Calculated properties

DFT-r2SCAN gives polar orthorhombic Hf0.5Zr0.5O2 doped with 6.25% La (cation-site basis) with both compensating (1.56%) and uncompensated (1.56%) vacancies on the O sites (no applied stress, one SQS realization with cell contents Hf15Zr15La2O62) (remark: not checked against measurements) a unit-cell parameter a of 5.291 Å, a cell parameter b of 5.071 Å and a lattice constant c of 5.117 Å.
DFT (LDA) gives B1-phase AlN with Zn occupying 4.17% and Hf occupying 4.17% of cation sites (no applied stress, one SQS realization with cell contents Al44Zn2Hf2N48) (remark: not checked against measurements) a unit-cell parameter a of 4.054 Å.
DFT (LDA) gives layered hexagonal GaN doped with 2.08 cat% B, held flat (no applied stress, one SQS realization with cell contents Ga47BN48) (remark: not checked against measurements) a unit-cell parameter a of 3.255 Å and a lattice constant c of 4.737 Å.
DFT-r2SCAN gives AlN with dual cation substitution by Mg (16.7%) and Ta (8.33%) in the layered-hexagonal (h-BN-type) phase, layers held planar (lattice-matched in plane to wurtzite (0001), biaxially strained by -3%, one SQS supercell (Al36Mg8Ta4N48)) (remark: not checked against measurements) a unit-cell parameter a of 3.088 Å and a lattice constant c of 4.679 Å.
DFT (LDA) predicts that polar orthorhombic (Pca21) HfO2 with Sc on 6.25% of the cation sites and compensating vacancies on 1.56% of the O sites ((111) film, -2% biaxial strain, one Hf30Sc2O63 SQS) (remark: not checked against measurements) has a unit-cell parameter a of 5.127 Å, a cell parameter b of 4.937 Å and a lattice constant c of 4.986 Å.
r²SCAN+rVV10 gives layered hexagonal (held flat) Al0.67Sc0.33N with Ga on 16.7% of the cation sites (clamped to the wurtzite phase's (0001) plane at +2% biaxial strain, one quasi-random Al24Sc16Ga8N48 cell) (remark: not checked against measurements) a unit-cell parameter a of 3.335 Å and a lattice constant c of 4.473 Å.
r²SCAN+rVV10 predicts that wz-AlN:Mg,Hf with 8.33% Mg and 8.33% Hf as percentages of all cation sites ((0001) film, -2% biaxial strain, one Al40Mg4Hf4N48 SQS) (remark: not checked against measurements) has a unit-cell parameter a of 3.108 Å and a lattice constant c of 5.071 Å.
DFT (LDA) gives layered hexagonal GaN doped with 16.7 cat% La, held flat (lattice-matched in plane to wurtzite (0001), biaxially strained by -1%, one SQS supercell (Ga40La8N48)) (remark: not checked against measurements) a unit-cell parameter a of 3.252 Å and a lattice constant c of 5.603 Å.
DFT-PBEsol gives Au2Nb (No. 191) (remark: the lattice has imaginary phonons at 295 K in one or more functionals) an a-axis lattice constant of 4.621 Å and a lattice parameter c of 2.729 Å. In experiments on it, a = 4.63, c = 2.73 Å (diffraction).
r²SCAN+rVV10 predicts that Zr-doped SrTiO3 perovskite (2 Zr replacing Ti per 8 f.u.) (single SQS, fully relaxed, space group Cc, pseudocubic a ≤ b ≤ c) (remark: not checked against measurements) has a cell parameter a of 3.950 Å, a unit-cell edge length b of 3.950 Å, a lattice parameter c of 3.965 Å, a formula-unit volume of 61.88 Å3, an average cation–anion–cation bond angle between linked octahedra of 166.0 degrees and a maximum deviation of the cell angles from 90° of 0.2 degrees.
DFT-PBEsol predicts that Lu- and Ta-codoped o-Hf0.5Zr0.5O2 (Pca2₁), Lu at 12.5% and Ta at 12.5% of the cation sublattice (no applied stress, one SQS realization with cell contents Hf12Zr12Lu4Ta4O64) (remark: not checked against measurements) has a unit-cell parameter a of 5.244 Å, a cell parameter b of 5.037 Å and a lattice constant c of 5.063 Å.
r²SCAN+rVV10 predicts that Y-substituted wurtzite GaN (16.7% cation-site substitution) ((0001) film, -2% biaxial strain, one Ga40Y8N48 SQS) (remark: not checked against measurements) has a unit-cell parameter a of 3.219 Å and a lattice constant c of 5.331 Å.
r²SCAN+rVV10 predicts that layered hexagonal Zn0.67Mg0.33O doped with 8.33 cat% Sr, held flat (no applied stress, one SQS realization with cell contents Zn28Mg16Sr4O48) (remark: not checked against measurements) has a unit-cell parameter a of 3.503 Å and a lattice constant c of 4.425 Å.
DFT-r2SCAN predicts that layered hexagonal GaN doped with 33.3 cat% La, held flat (lattice-matched in plane to wurtzite (0001), biaxially strained by +1%, one SQS supercell (Ga32La16N48)) (remark: not checked against measurements) has a unit-cell parameter a of 3.479 Å and a lattice constant c of 5.883 Å.
DFT-PBEsol gives zinc blende AlN with Ca on 8.33% of the cation sites and Hf on 8.33% of the cation sites (stress-free, one quasi-random Al40Ca4Hf4N48 cell) (remark: not checked against measurements) a unit-cell parameter a of 4.487 Å.
r²SCAN+rVV10 gives o-ZrO2 (Pca2₁, polar) with 3.12% of O sites vacant and uncompensated (epitaxial (001) film, in-plane biaxial strain of +2%, Zr32O62 supercell) (remark: not checked against measurements) a unit-cell parameter a of 5.374 Å, a cell parameter b of 5.164 Å and a lattice constant c of 5.001 Å.
DFT-r2SCAN predicts that La- and Nb-codoped o-ZrO2 (Pca2₁), La at 3.12% and Nb at 3.12% of the cation sublattice (no applied stress, one SQS realization with cell contents Zr30LaNbO64) (remark: not checked against measurements) has a unit-cell parameter a of 5.302 Å, a cell parameter b of 5.089 Å and a lattice constant c of 5.115 Å.
r²SCAN+rVV10 predicts that layered hexagonal (held flat) GaN with As on 8.33% of the anion sites (Ga48N44As4 periodic cell, no epitaxial constraint, relaxed lattice) (remark: not checked against measurements) has a unit-cell parameter a of 3.345 Å and a lattice constant c of 5.000 Å.
DFT-PBEsol gives germanium-doped ZrO2 in the polar Pca2_1 phase, Ge on 6.25% of cation sites (no applied stress, one SQS realization with cell contents Zr30Ge2O64) (remark: not checked against measurements) a unit-cell parameter a of 5.279 Å, a cell parameter b of 5.033 Å and a lattice constant c of 5.058 Å.
DFT-r2SCAN gives Heusler Rh2CuSn (Fm-3m) an a-axis lattice constant of 6.1543 Å. Experimentally, it has a = 6.146 Å (Heusler).
DFT-PBEsol gives perovskite SrTiO3 with 2 Y for Sr and 2 Al for Ti in 8 formula units (one quasi-random cell, stress-free, space group P1, pseudocubic axes a ≤ b ≤ c) (remark: not checked against measurements) a cell parameter a of 3.832 Å, a unit-cell edge length b of 3.845 Å, a lattice parameter c of 3.847 Å, a formula-unit volume of 56.68 Å3, an average cation–anion–cation bond angle between linked octahedra of 162.4 degrees and a maximum deviation of the cell angles from 90° of 0.2 degrees.
DFT (LDA) predicts that wz-AlN:Zn,Sn with 8.33% Zn and 8.33% Sn as percentages of all cation sites (no applied stress, one SQS realization with cell contents Al40Zn4Sn4N48) (remark: not checked against measurements) has a unit-cell parameter a of 3.130 Å and a lattice constant c of 5.019 Å.
DFT (LDA) predicts that layered hexagonal Al0.67Sc0.33N doped with 8.33 cat% Ga, held flat (no applied stress, one SQS realization with cell contents Al28Sc16Ga4N48) has a unit-cell parameter a of 3.411 Å and a lattice constant c of 4.258 Å.
DFT-r2SCAN gives cerium-doped HfO2 in the polar Pca2_1 phase, Ce on 12.5% of cation sites (no applied stress, one SQS realization with cell contents Hf28Ce4O64) a unit-cell parameter a of 5.289 Å, a cell parameter b of 5.085 Å and a lattice constant c of 5.120 Å.
r²SCAN+rVV10 gives polar orthorhombic (Pca21) Hf0.5Zr0.5O2 with Sr on 6.25% of the cation sites and compensating vacancies on 3.12% of the O sites ((001) film at -2% biaxial strain, one quasi-random Hf15Zr15Sr2O62 cell) (remark: not checked against measurements) a unit-cell parameter a of 5.169 Å, a cell parameter b of 4.945 Å and a lattice constant c of 5.183 Å.
r²SCAN+rVV10 predicts that zinc blende Al0.83Sc0.17N with Y on 12.5% of the cation sites (stress-free, one quasi-random Al34Sc8Y6N48 cell) (remark: not checked against measurements) has a unit-cell parameter a of 4.556 Å.
DFT (LDA) predicts that B-substituted wurtzite Al0.75Sc0.25N (8.33% cation-site substitution) ((0001) film, +3% biaxial strain, one Al32Sc12B4N48 SQS) (remark: not checked against measurements) has a unit-cell parameter a of 3.282 Å and a lattice constant c of 4.713 Å.
RPBE gives BeTa2 (No. 140) an a-axis lattice constant of 6.0732 Å and a lattice parameter c of 4.9356 Å. Experimentally, it has a = 5.997, c = 4.892 Å (CuAl2 type).
DFT-HSE06 gives polar orthorhombic (Pca21) Hf0.5Zr0.5O2 with Gd on 12.5% of the cation sites, Ce on 6.25% of the cation sites and compensating vacancies on 3.12% of the O sites (stress-free, one quasi-random Hf13Zr13Gd4Ce2O62 cell) (remark: not checked against measurements; the polar phase is strongly distorted; a more distorted form of the stress-free polar phase is lower) a unit-cell parameter a of 5.256 Å, a cell parameter b of 5.139 Å and a lattice constant c of 5.156 Å.
r²SCAN+rVV10 predicts that rutile-phase TiO2 containing 1 La and 1 Ta in place of Ti atoms per 8 formula units (space group P1, lowest-energy configuration sampled, fully relaxed at zero pressure, a ≤ b in the parent rutile frame) (remark: not checked against measurements; the rutile cell is partly reconstructed) has a cell parameter a of 4.881 Å, a unit-cell edge length b of 4.895 Å, a lattice parameter c of 3.067 Å, a formula-unit volume of 36.35 Å3 and a maximum deviation of the cell angles from 90° of 7.2 degrees.
DFT (LDA) gives layered hexagonal AlN doped with 33.3 cat% Er, held flat (no applied stress, one SQS realization with cell contents Al32Er16N48) (remark: not checked against measurements) a unit-cell parameter a of 3.489 Å and a lattice constant c of 4.450 Å.
DFT (LDA) gives zinc blende AlN with Ga on 50% of the cation sites (stress-free, one quasi-random Al24Ga24N48 cell) a unit-cell parameter a of 4.399 Å.